Computed values

GaAlN2 (P-4m2) by r²SCAN → calculated band gap 3.40 eV
tetragonal HCl (I4mm, No. 107) by GW (G0W0 from LDA) → calculated band gap 8.58 eV
Ba2TiRuO6 (P4/mmm), at 6 GPa by PBE → calculated band gap 0.00 eV
RbAgSe (I4/mmm) by HSE06 → calculated band gap 2.35 eV
monoclinic GaAl2N3 (Cm, No. 8), ordered, space group Cm, 44% unlike pairs by HSE06@PBE → calculated band gap 4.68 eV; vs measured: GaAl2N3 (alloy, P63mc): band gap = 4.87 eV (film, optical transmittance and reflectance)
monoclinic CaZrO3 (Cm, No. 8), -0.8% (010) biaxial strain by r²SCAN → calculated band gap 3.64 eV
trigonal Sn2S3Se (P3m1, No. 156) by GW (G0W0 from PBE) → calculated band gap 1.16 eV
CoZn2Te3 (Imm2), on the lattice of MnZn2Te3 by PBE → calculated band gap 0.00 eV
BiOI, two-dimensional structure, uniaxial strain ε_xx = +3%, x ∥ shortest lattice vector by RPBE → calculated band gap 1.56 eV
hexagonal Au2PdSn (P-6m2, No. 187) by LDA → calculated band gap 0.00 eV
hexagonal RuMoCN (P-6m2, No. 187) by PBEsol → calculated band gap 0.00 eV
CuNiSe2 (P3m1), +2% biaxial strain in the (0001) plane, other dimensions held by r²SCAN → calculated band gap 0.00 eV
In (Pm-3m) by r2SCAN+D3(BJ) → calculated band gap 0.00 eV; vs measured: In (I4/mmm): band gap = 0 eV (a metal, no gap)
monoclinic CdZnO2 (Cm, No. 8) by vdW-DF-C09 (remark: doubtful: so small a gap may close between the k-points) → calculated band gap 0.03 eV
omega-WB2, 8 GPa by RPBE → calculated band gap 0.00 eV; vs measured: WB2 (P63/mmc) at ambient pressure: band gap = 0 eV (metallic, no gap)
NaBaCeAsO6 (F-43m), -3% biaxial strain in the (001) plane by HSE06 → calculated band gap 3.98 eV
trigonal InScAl2N4 (P3m1, No. 156), 9 GPa by r²SCAN → calculated band gap 2.20 eV
orthorhombic Mg5Zn2O7 (Immm, No. 71) by HSE06 → calculated band gap 4.43 eV
cubic In2AuBi (F-43m, No. 216) by r²SCAN → calculated band gap 0.00 eV
hexagonal InHfN2F (P-6m2, No. 187) by GW (G0W0 from PBE) → calculated band gap 1.07 eV
rhombohedral PbCdS2 (R-3m, No. 166) by PBEsol → calculated band gap 0.73 eV
orthorhombic SnTiO3 (Imma, No. 74) by PBE → calculated band gap 0.72 eV; vs measured: SnTiO3 (R-3): band gap = 1.82 eV (powder, diffuse reflectance)
monoclinic Ge2InSbTe5 (Cm, No. 8) by rev-vdW-DF2 → calculated band gap 0.00 eV
trigonal Hg3STe2 (P3m1, No. 156), +1.5% [0001] uniaxial strain by HSE06 → calculated band gap 0.00 eV